Calculated properties

* tetragonal ordered LiMg0.5Zn0.5As (P-4m2): RPA@r2SCAN excess enthalpy over a mechanical mixture of F-43m LiMgAs and F-43m LiZnAs 15.10 meV atom⁻¹
* tetragonal F2Rb (I4/mmm), with the lattice vectors of CsF2: HSE06 hybrid DFT calculated band gap Eg 0.00 eV
* triclinic BiS2 (P-1): rVV10 mass per unit volume 5.484 g/cm^3, avg. NN distance rNN 2.492 Å, unit-cell edge length a 4.125 Å, b 5.647 Å, c-axis lattice parameter 7.863 Å, mean radius of the first coordination shell around the sulfur site 2.870 Å
* orthorhombic ordered Mg0.25Cd0.25Zn0.5Te (Amm2): r2SCANh calculated band gap Eg 2.22 eV
* trigonal ordered K1.5Na0.5Mo0.5W0.5O4 (P3m1): MACE-MPA-0 (machine-learned potential) volume per atom 18.6 Å3/atom
* hexagonal ordered Si0.5Sn0.5 (P63mc), -1% biaxial strain parallel to (0001): HSE06 hybrid DFT unit-cell edge length a 4.203 Å, c-axis lattice parameter 27.89 Å, mass per unit volume 4.570 g/cm^3, avg. NN distance rNN 2.583 Å, d_min(Sn–first shell) 2.583 Å, longest center-to-vertex distance in the Sn coordination polyhedron 2.611 Å
* trigonal Cu2InLaO4 (P-3m1): r2SCAN meta-GGA ΔHf -1.81 eV atom⁻¹
* tetragonal AgGaHg2Se4 (I-42m), with the lattice vectors of AgCd2GaSe4: revM11 calculated band gap Eg 4.61 eV
* tetragonal O2Sn (P42/nmc): r2SCAN+rVV10 volume per atom 11.3 Å3/atom [experiment: O2Sn (P42/mnm): volume 11.92 Å³/atom (diffraction)]
* rhombohedral CaO3Zr (R-3): LDA (VWN) calculated band gap Eg 4.73 eV
* monoclinic ordered Na0.5Li0.5AuF4 (C2/m), +2.4% biaxial strain parallel to (001): DFT (PBEsol) lowest zone-center optical phonon frequency (negative if imaginary) -87.24 cm^-1
* tetragonal CoNi2Sc3 (P4/mmm): BEEF-vdW DOS near EF (about ±0.4 eV) 0.670 states/eV per atom, spin polarization ratio near the Fermi energy 2.16 %, maximum site-projected spin moment 0.654 μ_B